First-principles data

compound	space group	system	method	result	measured
perovskite BaSnO₃	-	under an applied pressure of 5 GPa	DFT-PBE	polycrystalline shear modulus in the Voigt-Reuss-Hill approximation 98.70 GPa; VRH-averaged elastic modulus E 246.2 GPa; elastic constant C11 300.6 GPa; elastic constant C12 93.36 GPa; elastic constant C44 95.56 GPa	BaSnO3 (Pm-3m) at ambient pressure: shear modulus = 99.9 GPa (ceramic, 298 K, 95% dense); BaSnO3 (cubic, Pm-3m) at ambient pressure: Young's modulus = 244 GPa (ceramic, 298 K, about 95% dense)
MgO	Fm-3m	-	DFT-PBEsol	polycrystalline shear modulus in the Voigt-Reuss-Hill approximation 126.3 GPa; VRH-averaged elastic modulus E 299.4 GPa; elastic constant C11 295.4 GPa; elastic constant C12 89.96 GPa; elastic constant C44 145.0 GPa	shear modulus = 130.8 GPa (periclase, single crystal, 298 K, Hill average from single-crystal moduli), Young's modulus = 294.7 GPa (ceramic, 298 K, sample density 3.506 g/cm3), C11 = 286 GPa (single crystal, 298 K, adiabatic), C12 = 95.36 GPa, C44 = 157.1 GPa (cubic, single crystal)
antifluorite Be₂C	-	-	DFT-PBEsol	polycrystalline shear modulus in the Voigt-Reuss-Hill approximation 238.4 GPa; VRH-averaged elastic modulus E 516.9 GPa; elastic constant C11 583.0 GPa; elastic constant C12 19.30 GPa; elastic constant C44 213.1 GPa	Young's modulus = 314 GPa (antifluorite, 273 K)
cubic BaF₂	#225	-	DFT (LDA)	polycrystalline shear modulus in the Voigt-Reuss-Hill approximation 27.57 GPa; VRH-averaged elastic modulus E 73.44 GPa; elastic constant C11 107.0 GPa; elastic constant C12 55.89 GPa; elastic constant C44 28.99 GPa	shear modulus = 25.1 GPa (frankdicksonite, 298 K), Young's modulus = 65 GPa, C11 = 92 GPa (single crystal, 298 K), C12 = 41.57 GPa (single crystal, 298 K), C44 = 25.68 GPa (single crystal, 298 K)
O3-NaRhO₂	#166	-	DFT-PBEsol	polycrystalline shear modulus in the Voigt-Reuss-Hill approximation 70.50 GPa; VRH-averaged elastic modulus E 179.1 GPa; elastic constant C11 283.9 GPa; elastic constant C12 92.32 GPa; elastic constant C13 74.79 GPa	-
antifluorite Na2Se	Fm-3m	-	DFT-PBEsol	polycrystalline shear modulus in the Voigt-Reuss-Hill approximation 15.22 GPa; VRH-averaged elastic modulus E 38.13 GPa; elastic constant C11 46.47 GPa; elastic constant C12 15.31 GPa; elastic constant C44 14.99 GPa	-
3C-SiC	F-43m	at 8 GPa	DFT-PBE	polycrystalline shear modulus in the Voigt-Reuss-Hill approximation 193.9 GPa; VRH-averaged elastic modulus E 459.6 GPa; elastic constant C11 415.0 GPa; elastic constant C12 157.2 GPa; elastic constant C44 255.1 GPa	SiC (F-43m) at ambient pressure: C12 = 132 GPa (give or take 10); SiC (beta, F-43m) at ambient pressure: Young's modulus = 410 GPa (ceramic, sintered); SiC (cubic, F-43m) at ambient pressure: C11 = 390 GPa, C44 = 256 GPa; SiC (zinc blende (3C, beta), F-43m) at ambient pressure: shear modulus = 192 GPa (quoted earlier experiment)
marcasite-type RuAs2	Pnnm	-	PET-OMAD-S (machine-learned potential)	polycrystalline shear modulus in the Voigt-Reuss-Hill approximation 99.97 GPa; VRH-averaged elastic modulus E 245.1 GPa; isotropic Poisson ratio (VRH) 0.226; vL (polycrystal) 5.812 km/s; transverse acoustic velocity vT in polycrystalline form 3.458 km/s; θD from elastic constants 446.7 K	-
rock-salt KH	-	-	PET-OMAD-S (machine-learned potential)	polycrystalline shear modulus in the Voigt-Reuss-Hill approximation 10.78 GPa; VRH-averaged elastic modulus E 25.77 GPa; elastic constant C11 30.99 GPa; elastic constant C12 5.65 GPa; elastic constant C44 9.67 GPa; isotropic Poisson ratio (VRH) 0.195	-
anti-CdI2-type Ag₂O	-	-	PET-OMAD-S (machine-learned potential)	polycrystalline shear modulus in the Voigt-Reuss-Hill approximation 31.96 GPa; VRH-averaged elastic modulus E 88.24 GPa; elastic constant C11 148.5 GPa; elastic constant C12 85.30 GPa; elastic constant C13 120.4 GPa; elastic constant C33 215.0 GPa	-
cubic ZrPtSi	#216	-	DFT-PBEsol	polycrystalline shear modulus in the Voigt-Reuss-Hill approximation 67.88 GPa; VRH-averaged elastic modulus E 179.6 GPa; elastic constant C11 241.4 GPa; elastic constant C12 132.8 GPa; elastic constant C44 78.76 GPa	-
pyrite-type MgTe₂	-	-	PET-OMAD-S (machine-learned potential)	polycrystalline shear modulus in the Voigt-Reuss-Hill approximation 23.85 GPa; VRH-averaged elastic modulus E 59.98 GPa; elastic constant C11 72.98 GPa; elastic constant C12 25.29 GPa; elastic constant C44 23.86 GPa; isotropic Poisson ratio (VRH) 0.257	-
half-Heusler HfPdSn	-	-	DFT-PBEsol	polycrystalline shear modulus in the Voigt-Reuss-Hill approximation 64.06 GPa; VRH-averaged elastic modulus E 166.5 GPa; elastic constant C11 208.1 GPa; elastic constant C12 103.6 GPa; elastic constant C44 73.42 GPa	-
wurtzite CdS	-	-	WC	polycrystalline shear modulus in the Voigt-Reuss-Hill approximation 16.72 GPa; VRH-averaged elastic modulus E 46.43 GPa; elastic constant C11 91.31 GPa; elastic constant C12 60.95 GPa; elastic constant C13 53.78 GPa	shear modulus = 15 GPa (hexagonal, polycrystal, 293 K), Young's modulus = 45 GPa, C11 = 90.7 GPa, C12 = 50.4 GPa (wurtzite), C13 = 47.3 GPa (greenockite, single crystal, 298 K)
cubic B₄PN₃	#215	-	PET-OMat-S (machine-learned potential)	polycrystalline shear modulus in the Voigt-Reuss-Hill approximation 249.7 GPa; VRH-averaged elastic modulus E 577.9 GPa; maximum phonon frequency at Γ (simulation cell) 1123 cm^-1; ΔE_mix vs. F4̄3m BP and F4̄3m BN 472.1 meV/atom; isotropic Poisson ratio (VRH) 0.157; Vickers hardness HV from an empirical formula 37.71 GPa	-
tetragonal TiTaRuAl	#99	-	PET-MAD-S 1.6 (machine-learned potential)	polycrystalline shear modulus in the Voigt-Reuss-Hill approximation 60.45 GPa; VRH-averaged elastic modulus E 159.9 GPa; elastic constant C11 274.9 GPa; elastic constant C12 101.3 GPa; elastic constant C13 123.5 GPa; elastic constant C33 153.9 GPa	-
hexagonal Ta₂TiCN₂	#187	-	PET-MAD-S 1.6 (machine-learned potential)	polycrystalline shear modulus in the Voigt-Reuss-Hill approximation 166.7 GPa; VRH-averaged elastic modulus E 410.5 GPa; elastic constant C11 500.4 GPa; elastic constant C12 96.78 GPa; elastic constant C13 125.5 GPa; elastic constant C33 608.0 GPa	-
RbYS2	R-3m	-3% biaxial strain in the (0001) plane	DFT-PBEsol	polycrystalline shear modulus in the Voigt-Reuss-Hill approximation 30.89 GPa; VRH-averaged elastic modulus E 77.91 GPa; elastic constant C11 101.8 GPa; elastic constant C12 31.55 GPa; elastic constant C13 30.84 GPa	-
hexagonal La₂O₂S	#164	-	PET-OMAD-S (machine-learned potential)	polycrystalline shear modulus in the Voigt-Reuss-Hill approximation 41.68 GPa; VRH-averaged elastic modulus E 108.9 GPa; elastic constant C11 162.4 GPa; elastic constant C12 69.89 GPa; elastic constant C13 58.13 GPa; elastic constant C33 149.8 GPa	-
trigonal ordered Sc₀.₅Al₀.₅N	#156	-	DFT-PBE	polycrystalline shear modulus in the Voigt-Reuss-Hill approximation 64.47 GPa; VRH-averaged elastic modulus E 170.0 GPa; elastic constant C11 261.7 GPa; elastic constant C12 115.5 GPa; elastic constant C13 121.1 GPa	-
Sr4Te3Se	Pm-3m	-	PET-OMAD-S (machine-learned potential)	polycrystalline shear modulus in the Voigt-Reuss-Hill approximation 22.40 GPa; VRH-averaged elastic modulus E 56.35 GPa; maximum phonon frequency at Γ (simulation cell) 141.5 cm^-1; ΔE_mix vs. Fm3̄m SrSe and Fm3̄m SrTe 26.63 meV/atom; isotropic Poisson ratio (VRH) 0.258; vL (polycrystal) 3.747 km/s	-
L12 PdPt₃	-	-	SevenNet-l3i5 (machine-learned potential)	polycrystalline shear modulus in the Voigt-Reuss-Hill approximation 58.82 GPa; VRH-averaged elastic modulus E 162.2 GPa; maximum phonon frequency at Γ (simulation cell) 170.3 cm^-1; ΔE_mix vs. Fm3̄m Pd and Fm3̄m Pt -28.38 meV/atom; isotropic Poisson ratio (VRH) 0.379; vL (polycrystal) 4.052 km/s	-
rhombohedral AlNbC	#160	-	PET-MAD-S 1.6 (machine-learned potential)	polycrystalline shear modulus in the Voigt-Reuss-Hill approximation 87.92 GPa; VRH-averaged elastic modulus E 223.2 GPa; elastic constant C11 355.8 GPa; elastic constant C12 100.1 GPa; elastic constant C13 129.5 GPa; elastic constant C33 150.4 GPa	-
InAlN2	P3m1	-3.6% biaxial strain in the (10-10) plane	DFT-PBEsol	polycrystalline shear modulus in the Voigt-Reuss-Hill approximation 70.43 GPa; VRH-averaged elastic modulus E 188.3 GPa; E_strain 33.89 meV/atom; mean biaxial stress (tension positive) -11.82 GPa; isotropic Poisson ratio (VRH) 0.337	-
B3 AlP	-	ε_[111] = +1%, uniaxial	DFT-PBEsol	polycrystalline shear modulus in the Voigt-Reuss-Hill approximation 46.05 GPa; VRH-averaged elastic modulus E 117.0 GPa; E_strain 0.928 meV/atom; uniaxial stress σ (positive in tension) 1.464 GPa; isotropic Poisson ratio (VRH) 0.270	-
RbKH2	P4/mmm	-	DFT-PBE	polycrystalline shear modulus in the Voigt-Reuss-Hill approximation 9.39 GPa; VRH-averaged elastic modulus E 22.51 GPa; maximum phonon frequency at Γ (simulation cell) 621.2 cm^-1; ΔE_mix vs. Fm3̄m KH and Fm3̄m RbH 8.493 meV/atom; isotropic Poisson ratio (VRH) 0.199; vL (polycrystal) 3.481 km/s	-
zinc-blende ZnO	-	under an applied pressure of 1.5 GPa	PET-OMAD-S (machine-learned potential)	polycrystalline shear modulus in the Voigt-Reuss-Hill approximation 37.22 GPa; VRH-averaged elastic modulus E 103.1 GPa; elastic constant C11 174.7 GPa; elastic constant C12 136.9 GPa; elastic constant C44 58.48 GPa; isotropic Poisson ratio (VRH) 0.385	ZnO (P63mc) at ambient pressure: shear modulus = 44.2 GPa, Young's modulus = 123.5 GPa (ceramic, pore-free), Poisson's ratio = 0.345 (isotropic average of measured elastic constants)
hexagonal SrSi₂	#191	-	MACE-MPA-0 (machine-learned potential)	polycrystalline shear modulus in the Voigt-Reuss-Hill approximation 17.12 GPa; VRH-averaged elastic modulus E 45.98 GPa; elastic constant C11 72.03 GPa; elastic constant C12 60.56 GPa; elastic constant C13 27.40 GPa; elastic constant C33 71.20 GPa	-
cubic TiOs	#221	in the HfOs lattice	PET-MAD-S 1.6 (machine-learned potential)	polycrystalline shear modulus in the Voigt-Reuss-Hill approximation 74.95 GPa; VRH-averaged elastic modulus E 192.8 GPa; elastic constant C11 330.3 GPa; elastic constant C12 60.09 GPa; elastic constant C44 49.42 GPa; isotropic Poisson ratio (VRH) 0.286	-
cubic Li₄ClF₃	#221	-	DFT-PBEsol	polycrystalline shear modulus in the Voigt-Reuss-Hill approximation 37.27 GPa; VRH-averaged elastic modulus E 91.23 GPa; maximum phonon frequency at Γ (simulation cell) 634.4 cm^-1; isotropic Poisson ratio (VRH) 0.224; vL (polycrystal) 6.641 km/s; transverse acoustic velocity vT in polycrystalline form 3.961 km/s	-
trigonal ordered Sn₀.₂₅Si₀.₇₅	#156	-	DFT-PBEsol	polycrystalline shear modulus in the Voigt-Reuss-Hill approximation 40.25 GPa; VRH-averaged elastic modulus E 102.2 GPa; elastic constant C11 127.1 GPa; elastic constant C12 55.06 GPa; elastic constant C13 32.70 GPa; elastic constant C33 168.8 GPa	-
Ca3Ga3Sn2GeH3	R3	-	PET-OMAD-S (machine-learned potential)	polycrystalline shear modulus in the Voigt-Reuss-Hill approximation 27.02 GPa; VRH-averaged elastic modulus E 68.27 GPa; maximum phonon frequency at Γ (simulation cell) 1235 cm^-1; ΔE_mix vs. P3m1 CaGaGeH and P3m1 CaGaSnH 5.432 meV/atom; isotropic Poisson ratio (VRH) 0.264; vL (polycrystal) 4.199 km/s	-